Crystal; Space group; System; experiment; Theory; Result
rhombohedral CdZnTe2; R3m, no. 160; +2% biaxial strain in the (0001) plane, other dimensions held; -; DFT (LDA); "directionally averaged hole effective mass (harmonic mean) 0.154 m₀; energy relative to the unstrained structure 8.307 meV/atom; mean in-plane stress σ∥ (positive = tensile) 2.066 GPa"
trigonal TaReS2Se2; P3m1, no. 156; -; -; PBE+D3(BJ); formation energy from the elements -0.63 eV/atom
tetragonal CoNi4Si10; I4/mmm, no. 139; -0.5% biaxial strain in the (001) plane; -; DFT-PBE; "DOS near EF (about ±0.4 eV) 0.251 states/eV per atom; energy relative to the unstrained structure 0.389 meV/atom; mean in-plane stress σ∥ (positive = tensile) -0.595 GPa"
tetragonal cadmium indium sulfide; I-4, no. 82; -; CdIn2S4 (phase not stated): Debye temperature = 415 K (140 K, calorimetric, effective value from heat capacity at this temperature); DFT-PBEsol; "elastic tensor component C33 44.17 GPa; elastic tensor component C44 24.19 GPa; Poisson's ratio νH in the Hill approximation 0.273; speed of sound (longitudinal, polycrystalline) 3.414 km s⁻¹; polycrystalline transverse sound velocity 1.907 km s⁻¹; elastic-constant Debye temperature TD 215.6 K"
monoclinic In5AlP6; Cm, no. 8; -1% uniaxial strain along [001]; -; DFT-PBEsol; "directionally averaged hole effective mass (harmonic mean) 0.169 m₀; energy relative to the unstrained structure 0.732 meV/atom; σ (uniaxial, tension positive) -0.941 GPa"
antiferrodistortive STO; -; -; electron mass = 1.5 m_e (single crystal, quantum oscillations); PW91; electron band mass 0.62 m₀
rhombohedral Na2TaNbO6; R3, no. 146; +1.5% biaxial strain in the (0001) plane; -; DFT-PBE; calculated Eg^dir 4.198 eV
nickel; -; -; bulk modulus = 177 GPa (fcc); DFT-PBE; compression modulus 195 GPa
La2ScInO6; P21/c; -; -; MACE-MPA-0 (machine-learned potential); compression modulus 150 GPa
Co2SiO4; Fd-3m; -3% biaxial strain in the (001) plane; unstrained Co2SiO4 (Pnma): volume = 10.51 Å³/atom (55 K, diffraction); SevenNet-l3i5 (machine-learned potential); volume per atom 9.8 Å³/atom
orthorhombic NbWCN; Pmm2, no. 25; -; -; rev-vdW-DF2; DOS near EF (about ±0.2 eV) 0.116 states/eV per atom
ZrSn2S6; C2/m; -2.25% biaxial strain in the (001) plane; -; r2SCAN+D3(BJ); volume per atom 22.3 Å³/atom
trigonal MgZn3O4; P3m1, no. 156; -2% uniaxial strain along [0001]; -; DFT-PBEsol; volume per atom 11.8 Å³/atom
Sc3Ga3AlN7; Cm; -; -; DFT-r2SCAN; calculated band gap 1.56 eV
copper(I) bromide-IV; -; +2.25% biaxial strain in the (001) plane; unstrained CuBr (F-43m): volume = 23.09 Å³/atom (diffraction); r2SCAN+D3(BJ); volume per atom 21.5 Å³/atom
orthorhombic PtCdIn8; C222, no. 21; -; -; SevenNet-l3i5 (machine-learned potential); formation energy from the elements -0.14 eV/atom